We ran r2SCAN meta-GGA on Ba2Nb7O8Se2 (space group #139) and found that its formation energy is -2.35 eV/atom. When Sr3MgAu5 (space group #59) is calculated with r2SCAN meta-GGA, the formation energy is -0.76 eV/atom. We ran r2SCAN meta-GGA on Li2Hf2Ti2O9 (space group #165) and found that its formation energy is -3.26 eV/atom. We ran r2SCAN meta-GGA on Y5Ni8Cu4 (space group #44) and found that its formation energy is -0.28 eV/atom. We ran r2SCAN meta-GGA on Be8BCl3F16 (space group #175) and found that its formation energy is -3.14 eV/atom. Experimentally, TiO2 (phase not stated) has a formation enthalpy of -218 kcal/mol (298 K). When TiO2 (space group I4/m) is calculated with DFT (PBEsol), the formation energy is -3.08 eV/atom. We ran r2SCAN+rVV10 on SnIr2TeS2 (space group #4) and found that its formation energy is -0.47 eV/atom. When Cs12Pd5C10 (space group R-3) is calculated with r2SCAN meta-GGA, the formation energy is 0.00 eV/atom. We ran r2SCAN meta-GGA on CoRu2Si3 (space group #19) and found that its formation energy is -0.57 eV/atom. When LaPaC2 (space group #166) is calculated with r2SCAN+rVV10, the formation energy is -0.36 eV/atom. When Cs2Pt2In (space group #72) is calculated with r2SCAN+rVV10, the formation energy is -0.06 eV/atom. We ran r2SCAN meta-GGA on SrMnSiO5 (space group #15) and found that its formation energy is -2.76 eV/atom. We ran r2SCAN meta-GGA on BaTh2N3 (space group #12) and found that its formation energy is -1.49 eV/atom. We ran r2SCAN+rVV10 on Sb3AsS4Br3Cl (space group #1) and found that its formation energy is -0.51 eV/atom. We ran r2SCAN+rVV10 on CaCdTe2 (space group #166) and found that its formation energy is -0.91 eV/atom. When CuNb29N50 (space group Amm2) is calculated with r2SCAN meta-GGA, the formation energy is -0.96 eV/atom. We ran r2SCAN+rVV10 on NaTa4Ni20Cu4Te4 (space group #139) and found that its formation energy is -0.25 eV/atom. We ran r2SCAN meta-GGA on PdTa4S8 (space group P63/mmc) and found that its formation energy is -1.13 eV/atom. As measured, GaAsO4 (P3121) has a formation enthalpy of -240.6 kcal/mol (298 K). When GaAsO4 (space group #109) is calculated with r2SCAN meta-GGA, the formation energy is -1.60 eV/atom. We ran r2SCAN meta-GGA on Hf (space group #8) and found that its formation energy is 0.03 eV/atom. When SrTi2O4 (space group #63) is calculated with HSE06 hybrid DFT, the formation energy is -3.07 eV/atom. We ran r2SCAN meta-GGA on Na3SbO (space group #2) and found that its formation energy is -1.05 eV/atom. We ran r2SCAN meta-GGA on Sr16AuHf15O48 (space group #2) and found that its formation energy is -3.50 eV/atom. When K22Ga6Te7 (space group #225) is calculated with r2SCAN meta-GGA, the formation energy is -0.66 eV/atom. We ran r2SCAN meta-GGA on Hf9Al4C6 (space group C2/m) and found that its formation energy is -0.88 eV/atom. As measured, TiO (cubic, Fm-3m) has a formation enthalpy of -519.7 kJ/mol (298 K). We ran r2SCAN meta-GGA on TiO (space group #59) and found that its formation energy is -2.75 eV/atom. When Tl7Sc9O24 (space group R-3) is calculated with r2SCAN meta-GGA, the formation energy is -2.46 eV/atom. We ran r2SCAN0 on Mg7Cd(TeO4)(SO4)7 (space group #1) and found that its formation energy is -2.01 eV/atom. As measured, ZrCo (Pm-3m) has a formation enthalpy of -71.6 kJ/mol, or -0.371 eV/atom (298 K, direct synthesis calorimetry). We ran r2SCAN meta-GGA on B2 ZrCo (spin-restricted) and found that its formation energy is -0.12 eV/atom. We ran r2SCAN meta-GGA on MoGe2 (space group #70) and found that its formation energy is 0.01 eV/atom. When Li16Zn8Al16Se37S2 (space group #1) is calculated with r2SCAN meta-GGA, the formation energy is -1.15 eV/atom. We ran r2SCAN meta-GGA on Fe2Co2GaBi (space group #174) and found that its formation energy is 0.08 eV/atom.